ordered CdS₀.₅Te₀.₅ (space group #156) / PBE+D3 / V/N: 30.0 Å^3/atom
stannous oxide (space group #36), pressurized to 1 GPa / PET-OMat-S+D3(BJ) (machine-learned potential) / V/N: 16.5 Å^3/atom [observed: SnO (Cmc21) at ambient pressure: volume = 19.88 Å³/atom (diffraction)]
karrooite (magnesium dititanate) / PBEsol / V/N: 11.3 Å^3/atom [observed: volume = 11.37 Å³/atom (diffraction)]
Ti₃Ta₃Al₂C₄ (titanium tantalum aluminum carbide) (space group #156) / r2SCAN / V/N: 13.0 Å^3/atom